DFT results

formula & space group & case & method & remark & result & observed \\
\hline
Al₄Pt₂Mo & R3̄m & - & optB88-vdW & - & electronic density of states near the Fermi level (within about 0.4 eV) 0.647 states/eV per atom & - \\
In₇As₅Sb₂ & R3m & - & r²SCAN & - & formation energy from the elements -0.33 eV per atom & - \\
NiGe₂F₆ & C2/m & - & PBEsol+DMFT & - & calculated bandgap 4.80 eV & - \\
Cs₂SiH₆ & Fm3̄m & - & GGA-PBEsol & - & calculated bandgap 2.29 eV & - \\
B2 MoW & Pm3̄m & under biaxial strain of -1% in the (001) plane & SevenNet-0 (machine-learned potential) & - & elastic strain energy 2.550 meV per atom; mean biaxial stress (tension positive) -2.516 GPa & - \\
Ga₃AuSc₂ & P3m1 & under +5.4% shear between [0001] and [112̄0] & WC & - & electronic density of states near the Fermi level (within about 0.2 eV) 0.265 states/eV per atom & - \\
TaLiO₂ & R3m & - & LDA & - & second-order elastic constant C33 287.6 GPa; second-order elastic constant C44 38.21 GPa; Poisson's ratio from the Hill-averaged bulk and shear moduli 0.266 & - \\
Rh₂CoFe₅ & I4/mmm & under biaxial strain of -0.75% in the (001) plane & r²SCAN & - & electronic density of states near the Fermi level (within about 0.2 eV) 0.280 states/eV per atom; spin polarization near the Fermi level -8.85 %; maximum local spin moment 3.195 μ_B; elastic strain energy 1.355 meV per atom; mean biaxial stress (tension positive) -2.277 GPa & - \\
2H-TaS₂ & - & uniaxial strain ε = +1.2% along [11̄00] & r2SCAN+D3(BJ) & - & calculated bandgap 0.00 eV & - \\
FeCoIn & I4mm & - & LDA & - & softest optical mode frequency at q = 0 (negative if unstable) 159.8 1/cm & - \\
ZnIrF6 & R-3 & - & GGA-PBEsol & - & formation energy from the elements -1.75 eV per atom & - \\
UO₃ & P6/mmm & - & SCAN+rVV10 & - & direction-averaged hole mass m_h (harmonic mean) 0.778 m₀ & - \\
Pb₄CdZnSr₄O₂S₁₂ & P4̄ & - & TM & doubtful & direction-averaged hole mass m_h (harmonic mean) 0.483 m₀ & - \\
V₅TiC₄ & P4/m & - & SCAN & - & calculated bandgap 0.00 eV & - \\
Zn₂Cd₅Se₃Te₄ & R3m & - & r²SCAN & - & direction-averaged hole mass m_h (harmonic mean) 0.297 m₀ & - \\
N & C2/m & pressure: 2 GPa & rev-vdW-DF2 & - & calculated bandgap 6.38 eV & N2 (Pa-3): optical gap = 8.5 eV (film, 6 K, VUV absorption) \\